Computed values

Task: estimate the r²SCAN result for the (110) CsCl-type CdGd surface in Pm-3m, No. 221 (t_film = 5.3 Å).
Answer: largest atomic spin magnetic moment 7.403 Bohr magnetons

Q: What does vdW-DF-cx give for the (010) surface of Ba3Al2Si2 in Immm (12.8 Å film)?
A: The density of electronic states g(E) within roughly 0.2 eV on either side of the Fermi level is 0.592 states/eV per atom.

Task: estimate the GGA-PBEsol result for the (010) NiCoFe surface in Imm2, No. 44 (t_film = 8.8 Å).
Answer: mean nearest-neighbor separation 2.435 angstrom, film thickness measured between the outermost atomic centers 7.000 angstrom and smallest interatomic separation 2.418 angstrom

Task: estimate the HSE result for Sn3GeTe2Se2 in Cm, No. 8 (remark: doubtful: it includes the strain energy of another functional's geometry).
Answer: ΔE_mix vs. R3m Sn3GeTe4 and R3m Sn3GeSe4 19.31 meV atom⁻¹

Task: estimate the GGA-PBE result for P substituting for O in Mg3O2Se in P-3m1 (1 in 8) (remark: doubtful).
Answer: ΔE_sub 4.23 eV

Task: estimate the HSE06@PBE result for a neutral P-on-As antisite (next to 1 Al and 3 In) in In3Al2PAs4 in Cm (30-atom cell).
Answer: computed maximum bandgap in the neighbourhood of the Fermi energy 1.202 eV and computed occupied-unoccupied gap 1.202 eV

Q: What does DFT-LDA give for V6BiSb3 in R3m?
A: The density of electronic states g(E) within roughly 0.4 eV on either side of the Fermi level is 0.835 states/eV per atom.

Q: What does GGA-PBE give for a neutral oxygen interstitial (O_i) in C-type Lu2Si2O7 (33-atom cell, chemical potentials of the pure elements)?
A: The formation energy E_f is 1.66 eV.

Task: estimate the DFT-LDA result for tellurium incorporated on the phosphorus sublattice (Te_P) in GaP (1 in every 27 substituted) (remark: doubtful: it includes the strain energy of another functional's geometry).
Answer: ΔE_sub 1.52 eV

Task: estimate the SevenNet-0 (machine-learned potential) result for a neutral Nb vacancy (site 1 of 2) in KBa2Nb3O9 in P-3m1 (30-atom cell, from the pure elements).
Answer: formation energy E_f 4.94 eV

Q: What does rSCAN give for the (11-20) AlBN2 surface in R3m, No. 160 (t_film = 5.7 Å)?
A: The conduction band minimum below the vacuum level is 2.45 eV.

Q: What does SevenNet-0 (machine-learned potential) give for tantalum incorporated on the zirconium sublattice (Ta_Zr) in ordered Hf0.75Zr0.25N in Pm-3m, No. 221 (1 in every 4 substituted)?
A: The ΔE_sub is 1.39 eV.

Task: estimate the GGA-PBE result for the (100) surface of TiMo in Cmmm (6.3 Å film).
Answer: density of electronic states g(E) within roughly 0.2 eV on either side of the Fermi level 1.517 states/eV per atom

Task: estimate the HSE06@PBE result for the (110) KCsTe3 surface in Cmc21, No. 36 (t_film = 13.9 Å).
Answer: IP 4.78 eV

Q: What does HSE06@PBE give for the (100) ordered SnS0.5Se0.5 surface in Pmn21, No. 31 (t_film = 6.2 Å)?
A: The computed minimum vertical band gap is 1.245 eV.

Q: What does rVV10 give for a two-dimensional (2D) nanosheet of ScSbSeTe2 in R3m, No. 160 (2 ML)?
A: The cleaving energy is 0.46 J m-2.

Q: What does MACE-MPA-0 (machine-learned potential) give for silicon incorporated on the aluminum sublattice (Si_Al) in AlGaInN3 in P3m1, No. 156 (1 in every 4 substituted)?
A: The ΔE_sub is 0.80 eV.

Task: estimate the PBEsol+D3(BJ) result for a sheet of Sb2SeTe2 in R3m (3 layers) (remark: doubtful).
Answer: computed minimum vertical band gap 0.179 eV
Experimentally, bulk Sb2SeTe2 (R-3m) has a band gap of 0.34 eV (296 K, optical transmission).

Task: estimate the r²SCAN result for the (001) ZnMg2O3 surface in I4/mmm, No. 139 (t_film = 6.3 Å) (remark: doubtful: it includes the strain energy of another functional's geometry).
Answer: surface formation energy 1.08 J m-2

Q: What does GGA-PBEsol give for RuNiSi2 in P21?
A: The heat of formation is -0.68 eV per atom.

Q: What does GGA-PBEsol give for NiCoZrSi2 in I-4m2, No. 119?
A: The heat of formation is -0.87 eV per atom.

Task: estimate the GGA-PBEsol result for the (11-20) surface of W2MoN3 in P-6m2 (5.7 Å film).
Answer: surface formation energy 2.12 J m-2

Q: What does GGA-PBE give for rutile-type IrO2?
A: The ρλ figure of merit for c-axis transport is 15.97 10⁻¹⁶ Ω m².

Task: estimate the DFT-LDA result for a neutral O vacancy (next to 6 Mg) in Mg3ZnO4 in Pm-3m (32-atom cell, from the pure elements) (remark: doubtful: it includes the strain energy of another functional's geometry).
Answer: formation energy E_f 7.44 eV

Task: estimate the MACE-MPA-0 (machine-learned potential) result for NbTi3CN3 in Cm, No. 8.
Answer: average volume per atom 9.9 A^3/atom

Q: What does DFT-LDA give for neutral interstitial oxygen (O_i) in In2Au in P4/nmm, No. 129 (24-atom host supercell, In-rich regime) (remark: doubtful: it includes the strain energy of another functional's geometry)?
A: The formation energy E_f is -2.40 eV.

Task: estimate the r²SCAN result for barium incorporated on the potassium sublattice (Ba_K) in NaK2Cl3 in P-3m1, No. 164 (1 in every 8 substituted) (remark: doubtful: it includes the strain energy of another functional's geometry).
Answer: ΔE_sub 1.33 eV

Q: What does GGA-PBEsol give for the (0001) dhcp Co surface in P63/mmc, No. 194 (t_film = 13.9 Å)?
A: The density of electronic states g(E) within roughly 0.2 eV on either side of the Fermi level is 0.871 states/eV per atom, the DOS spin polarization near E_F is -63.42 % and the largest atomic spin magnetic moment is 1.666 Bohr magnetons.

Task: estimate the GGA-PBE result for the (110) surface plane of ferrite (Fe) (t_film = 12.0 Å).
Answer: density of electronic states g(E) within roughly 0.2 eV on either side of the Fermi level 1.087 states/eV per atom, DOS spin polarization near E_F 19.07 % and largest atomic spin magnetic moment 2.545 Bohr magnetons

Q: What does revPBE+D3(BJ) give for ceria (CeO2) in Fm-3m?
A: The computed minimum vertical band gap is 2.053 eV.
Experiment gives it a smallest direct gap of 3.27 eV (cubic fluorite, powder, UV-vis absorption).

Q: What does PW91 give for Nb2WTaMo in Amm2?
A: The density of electronic states g(E) within roughly 0.4 eV on either side of the Fermi level is 0.769 states/eV per atom.

Q: What does PET-MAD-S 1.6+D3(BJ) (machine-learned potential) give for SnRbCsF6 in P3m1, No. 156?
A: The bulk modulus K is 29 GPa.